When tetragonal Hf4SnGeSi2O16 (No. 115) (-0.75% biaxial strain in the (001) plane) is calculated with PET-OMat-S+D3(BJ) (machine-learned potential), the volume is 11.5 Å³/atom.
We ran MACE-MPA-0+D3(BJ) (machine-learned potential) on monoclinic silica (No. 15) (-4.5% uniaxial strain along [010]) and found that its volume is 13.3 Å³/atom. As measured, unstrained SiO2 (C2/c) has a volume of 17.22 Å³/atom (diffraction).
When V4Co6BGe6 (P-31m) is calculated with PBE, the volume is 12.8 Å³/atom.
We ran PBE on tetragonal Hf2Au (No. 139) and found that its volume is 20.4 Å³/atom. In the lab, it shows a volume of 20.19 Å³/atom (diffraction).
We ran PBE on spinel magnesium scandium selenide and found that its volume is 25.3 Å³/atom.
We ran PET-OMat-S (machine-learned potential) on orthorhombic Co4GaGe3 (No. 26) (at 4.5 GPa) and found that its volume is 12.9 Å³/atom.
We ran SevenNet-0 (machine-learned potential) on Al4ZrC4 (P-3m1) (-3% uniaxial strain along [1-100]) and found that its volume is 11.8 Å³/atom.
When LiFePO4 (Pnma) (+1% uniaxial strain along [100]) is calculated with PBEsol (remark: not the ground state), the volume is 10.2 Å³/atom. Experiment gives unstrained LiFePO4 (Pnma) a volume of 10.40 Å³/atom (293 K, diffraction).
We ran PET-MAD-S 1.6 (machine-learned potential) on tetragonal Ga5InN6 (No. 123) and found that its volume is 10.0 Å³/atom.
We ran PBE on trigonal CdZn3SeTe3 (No. 156) and found that its volume is 30.0 Å³/atom.
When monoclinic TaVO5 (No. 12) is calculated with PET-MAD-S 1.6 (machine-learned potential), the volume is 12.9 Å³/atom. Experimentally, TaVO5 (Pnma) has a volume of 16.19 Å³/atom (diffraction).
We ran PBEsol on orthorhombic Si2GeO6 (No. 21) (+1.6% biaxial strain in the (001) plane) and found that its volume is 14.8 Å³/atom.